Computed values

We ran hybrid DFT (HSE06) on the Ba-Zn compound BaZn [Cmcm, orthorhombic] (remark: doubtful: it includes the strain energy of another functional's geometry) and found that its total energy with respect to the CsCl structure type is -4.38 meV per atom.
We ran DFT (r2SCAN) on V5Pd [Cmmm] (-0.75% uniaxial strain along [001]) and found that its lowest zone-center optical phonon frequency (negative if imaginary) is 142.7 cm-1.
We ran DFT (r2SCAN) on the magnesium cadmium zinc telluride Mg$_{2}$CdZnTe$_{4}$ [P$\bar{4}$m2, tetragonal] (+2% isotropic strain within the (110) plane) and found that its lowest zone-center optical phonon frequency (negative if imaginary) is 34.57 cm-1, its direction-averaged optical dielectric constant is 6.185 and its mean long-wavelength refractive index is 2.487.
We ran TM on the hafnium titanium oxide Hf$_{3}$TiO$_{8}$ [P$\bar{4}$3m, cubic] and found that its cell volume per atom is 10.7 Å3/atom.
When Au$_{2}$Ca$_{2}$PSb [P3m1, trigonal] is calculated with HSEsol+SOC, the cell volume per atom is 22.5 Å3/atom.
We ran DFT (PBEsol) on LuCoIrGe2 [I-4m2] and found that its elastic stiffness coefficient c$_{33}$ is 273.7 GPa, its elastic stiffness coefficient c$_{44}$ is 74.37 GPa, its polycrystalline Poisson's ratio ν (Hill average) is 0.302, its aggregate compressional wave velocity V$_{P}$ is 4.649 km s⁻¹, its transverse sound velocity v$_{t}$ of the polycrystalline aggregate is 2.478 km s⁻¹ and its Debye temperature (elastic) is 327.2 K.
When Ag2ZnCl4 [I-4] is calculated with r2SCAN+D4, the cell volume per atom is 24.6 Å3/atom.
We ran DFT (PBEsol) on the Pt-Au-In compound Pt$_{2}$AuIn [P4/mmm, tetragonal] and found that its elastic stiffness coefficient c$_{13}$ is 175.3 GPa, its elastic stiffness coefficient c$_{33}$ is 267.3 GPa, its elastic stiffness coefficient c$_{44}$ is 82.57 GPa, its polycrystalline Poisson's ratio ν (Hill average) is 0.350, its aggregate compressional wave velocity V$_{P}$ is 4.051 km s⁻¹ and its transverse sound velocity v$_{t}$ of the polycrystalline aggregate is 1.946 km s⁻¹.
When PbZn2HgSe2Te2 [Cm] is calculated with DFT (PBEsol), the reciprocal of the direction-averaged inverse hole effective mass is 0.684 m_e, the Voigt–Reuss–Hill shear modulus is 10.91 GPa, the Hill Young's modulus E$_{H}$ is 29.21 GPa, the polycrystalline Poisson's ratio ν (Hill average) is 0.339 and the aggregate compressional wave velocity V$_{P}$ is 2.553 km s⁻¹.
When the W-Ag-Au compound W$_{10}$AgAu [C2/m, monoclinic] is calculated with DFT (r2SCAN), the cell volume per atom is 16.1 Å3/atom.
When InGaN2 [R3m] is calculated with PBE0-1/3, the calculated minimum vertical band gap is 2.550 eV. As measured, In0.5Ga0.5N (alloy, wurtzite, P63mc) has a band gap of 1.75 eV (film, 295 K, optical absorption).
When SnPb$_{2}$SSe$_{2}$ [I4mm, tetragonal] is calculated with MACE-MPA-0 (machine-learned potential), the heat of formation is -0.52 eV per atom.
When B$_{2}$Ga$_{2}$Al$_{3}$As$_{7}$ [R3m, rhombohedral] is calculated with DFT (PBEsol) (remark: without LO-TO splitting), the highest-frequency Γ mode without LO–TO splitting is 626 cm-1.
We ran DFT (LDA) on cubic FeBaO$_{3}$ (+1.2% isotropic strain within the (111) plane) and found that its calculated bandgap is 0.00 eV.
When Al7N2P4As [R3m] is calculated with DFT (r2SCAN) (remark: without LO-TO splitting), the highest-frequency Γ mode without LO–TO splitting is 737 cm-1.
We ran DFT (r2SCAN) on HgZn3S2Se2 [Pmm2] and found that its heat of formation is -0.73 eV per atom.